| Formula | Symmetry | System | Method | Remark | Result | measured |
|---|---|---|---|---|---|---|
| monoclinic Sc6TeO4 | C2/m, #12 | - | r2SCAN meta-GGA | - | ⟨dNN⟩ (O site, 6-fold coordination) 2.327 Å | - |
| tetragonal ytterbium iron germanide YbFe2Ge2 | I4/mmm, #139 | AFM stacking of FM (110) layers | r2SCAN meta-GGA | - | net magnetic moment μ 0.00 μ_B/atom | - |
| tetragonal intermetallic Ta8V | I4/mmm, #139 | - | SevenNet-l3i5 (machine-learned potential) | - | K0 191 GPa | - |
| orthorhombic intermetallic TaMnIrNi | Pmmm, #47 | - | DFT (PBEsol) | - | theoretical density 15.33 g cm⁻³; average nearest-neighbor distance 2.636 Å; unit-cell edge length a 3.721 Å; lattice parameter b 3.734 Å; c-axis lattice parameter 3.794 Å; ⟨dNN⟩ (Ta site, 12-fold coordination) 2.652 Å | - |
| W2S | C2/m | - | PET-OMat-S (machine-learned potential) | - | formation enthalpy -0.04 eV atom⁻¹ | - |
| AuVF6 | R-3 | +1% uniaxial strain along [0001] | HSE06 hybrid DFT | - | calculated energy gap 1.93 eV | - |
| trigonal strontium tin telluride SrSn2Te3 | P-3m1, #164 | - | DFT-LDA | - | volume per atom 32.6 Å³ per atom | - |
| tetragonal cadmium mercury zinc selenide Cd2Hg2ZnSe5 | I-4m2, #119 | -2% strain applied along the [001] axis | HSE06 hybrid DFT | - | volume per atom 27.9 Å³ per atom | - |
| hexagonal copper carbodiimide | P63/mmc, #194 | - | DFT (PBEsol) | - | electronic density of states near the Fermi level (within about 0.2 eV) 0.710 states/eV per atom | - |
| monoclinic ordered Hf0.5Zr0.5O2 | Pm, #6 | - | HSE06 hybrid DFT | - | volume per atom 11.2 Å³ per atom | - |
| triclinic C50H48N6Se2 | P-1, #2 | - | HSE06+D3(BJ) | - | calculated direct band gap 1.413 eV; harmonic average of the effective mass of holes over crystal directions 2.457 m_e | - |
| tetragonal yttrium copper silicide YCuSi | P4/nmm, #129 | under 6 GPa pressure | r2SCAN meta-GGA | - | volume per atom 17.4 Å³ per atom | YCuSi (P63/mmc) at ambient pressure: volume 18.49 Å³/atom (diffraction) |
| rhombohedral intermetallic ZrNb3Ru | R3m, #160 | - | DFT (PBEsol) | - | volume per atom 17.1 Å³ per atom | - |
| PdCrTe4 | P2/m | - | r2SCAN+rVV10 | - | electronic density of states near the Fermi level (within about 0.2 eV) 0.359 states/eV per atom; spin polarization around the Fermi energy 11.51 %; largest single-site spin moment (m_max) 3.152 Bohr magnetons | - |
| W2MoSiC4 | P3m1 | P3m1 order with 10% unlike pairs | optB88-vdW | doubtful: it includes the strain energy of another functional's geometry | formation enthalpy 0.25 eV atom⁻¹ | - |
| cubic intermetallic Ta12CoRh3 | Fm-3, #202 | - | PET-OMat-S (machine-learned potential) | - | wavenumber of the lowest-lying optical phonon at the Brillouin zone centre (negative if imaginary) 80.53 cm-1 | - |